Sc2Mn2Ni3Rh (space group Fmmm) by SevenNet-l3i5 (machine-learned potential) -> formation energy -0.39 eV/atom
WCu₃ (space group P6₃/mmc, No. 194) by HSE06 -> mean atomic volume 12.8 A^3/atom
In5AlGa2N8 (space group Cm) by PBEsol -> formation energy -0.27 eV/atom
Cs2GeF2Cl4 (space group I4/mmm), at 2 GPa by PBEsol -> mean atomic volume 24.4 A^3/atom
Pb₆Se₃TeS₂ (space group C2/m, No. 12) by r²SCAN -> formation energy -0.64 eV/atom
Ba₃Au₂Cd₂As₄ (space group P3̄m1, No. 164) by PBEsol -> mean atomic volume 26.6 A^3/atom
BaZn₂AlGe (space group Imm2, No. 44) by PET-MAD-S 1.6 (machine-learned potential) -> mean atomic volume 21.7 A^3/atom
Ag₈CuNi (space group Cmmm, No. 65), (001)-plane biaxial strain: -1.5% by r²SCAN -> cell parameter a 3.987 Å, unit-cell edge length b 19.28 Å, lattice constant c 4.112 Å, density 10.35 g/cm³, nearest-neighbor distance averaged over all atoms 2.724 Å, d_min(Cu–first shell) 2.630 Å
InGa₃Sb₂As₂ (space group R3m, No. 160) by LDA -> N(E) within ~0.2 eV of E_F 0.034 states/eV per atom
IrInO₄ (space group I4₁md, No. 109), in the IrAlO₄ lattice by HSE06 -> calculated band gap 0.00 eV
NaAgGa₂Te₄ (space group I4̄, No. 82) by HSEsol -> calculated minimum vertical band gap 1.627 eV
Hg3AsClI2 (space group Pm) by r²SCAN+SOC -> mean atomic volume 33.5 A^3/atom
ZrRuFeSn (space group F4̄3m, No. 216), uniaxial [110] strain of +2.4%, laterally clamped by r²SCAN (remark: without LO-TO splitting) -> highest phonon wavenumber at q = 0 (without LO–TO splitting) 224 cm-1
Cd₆SeTe₅ (space group P3m1, No. 156) by LDA -> mean atomic volume 32.5 A^3/atom
CsK2F3 (space group P-3m1) by DD-RSH-CAM -> calculated minimum vertical band gap 11.71 eV
Ti₂ZnGe₃ (space group Amm2, No. 38), (100)-plane biaxial strain: +2% by HSE06 -> N(E) within ~0.2 eV of E_F 0.398 states/eV per atom, E(ε) − E(0) 7.884 meV atom⁻¹, ⟨σ_∥⟩ (tension positive) 3.874 GPa
2H-WS₂ (space group P6₃/mmc, No. 194), uniaxial [112̄0] strain of +2.25% by r²SCAN+D3(BJ) -> frequency of the lowest Γ-point optical mode (negative values denote imaginary frequencies) 25.17 cm-1, mean phonon thermal conductivity κ_ph at a temperature of 300 K 124.7 W m⁻¹ K⁻¹, κ_L (⊥ c, 300 K) 185.2 W m⁻¹ K⁻¹, isotropic average of the lattice thermal conductivity tensor at 300 K in the absence of isotopic disorder 168.9 W m⁻¹ K⁻¹ [expt.: unstrained WS2 (P63/mmc): thermal conductivity 53 W/(m K) (bilayer), thermal conductivity 124 W/(m K) (in the basal plane, 295 K)]
Ag₂HfSeTe₂ (space group Cmc2₁, No. 36) by r²SCAN -> mean atomic volume 26.2 A^3/atom
MgSc₃Mn₂ (space group P4/mmm, No. 123) by HSE06 (remark: doubtful: it relaxed to a cell whose proportions differ from the given one's by over 8%) -> speed of sound (shear waves, polycrystal) 3.439 km/s, Θ_D (elastic) 406.1 K
TiWCoCu (space group Pmmm, No. 47), uniaxial [001] strain of +1% by MACE-MPA-0 (machine-learned potential) -> frequency of the lowest Γ-point optical mode (negative values denote imaginary frequencies) 84.37 cm-1
SrAl₂S₄ (space group I422, No. 97) by HSE06 -> calculated minimum vertical band gap 5.015 eV, hole effective mass (harmonic mean over directions) 1.306 m₀
ZnPtAl₅ (space group P4/mmm, No. 123) by r²SCAN-L -> mean atomic volume 16.5 A^3/atom
SiGe₁₃ (space group I4̄m2, No. 119) by r²SCAN -> m_e* 0.13 m₀
WPd2 (space group Immm), +2% biaxial strain in the (001) plane by AM05 -> mean atomic volume 14.8 A^3/atom
V₂CGe MAX phase by r²SCAN -> resistivity ρ at 300 K 29.4 μΩ cm [expt.: resistivity 21 μΩ cm (295 K)]
Ta₂W (space group I4/mmm, No. 139) by r²SCAN+SOC -> mean atomic volume 17.2 A^3/atom
NaBaP (space group P4/nmm) by PBEsol -> hole effective mass (harmonic mean over directions) 0.304 m₀, Voigt–Reuss–Hill shear modulus 19.98 GPa, Young's modulus (Voigt–Reuss–Hill average) 50.40 GPa, C11 69.27 GPa, C12 14.78 GPa
TiNi2Cu (space group P4/mmm) by PBEsol -> N(E) within ~0.2 eV of E_F 0.386 states/eV per atom, average Fermi velocity 4.282 10⁵ m/s, intraband plasma frequency ω_p (isotropic average) 4.168 eV, in-plane Drude plasma frequency 4.665 eV, intraband plasma frequency ω_p (E ∥ c) 2.934 eV, mean ρ_0 × λ over crystal directions 13.40 10⁻¹⁶ Ω m²
Rb₂InSbTe₄ (space group P2/m, No. 10) by PET-MAD-S 1.6 (machine-learned potential) -> incompressibility 28 GPa
Sc2NiAl8 (space group P4/mmm) by PBEsol -> mean atomic volume 16.3 A^3/atom
β-Ge₃N₄, (101̄0)-plane biaxial strain: -1% by r²SCAN -> lattice constant c 3.049 Å, density 5.334 g/cm³, nearest-neighbor distance averaged over all atoms 1.826 Å, d_min(N–first shell) 1.825 Å, longest N–X distance (X = first-shell neighbor) 1.844 Å, strain perpendicular to the (101̄0) plane 0.819 % [expt.: unstrained Ge3N4 (rhombohedral, R-3): density 5.25 g/cm³ (pycnometry); unstrained Ge3N4 (β, P63/m): a = 8.032, c = 3.078 Å]
NiCuPb₂ (space group P3̄m1, No. 164) by r²SCAN -> mean atomic volume 19.6 A^3/atom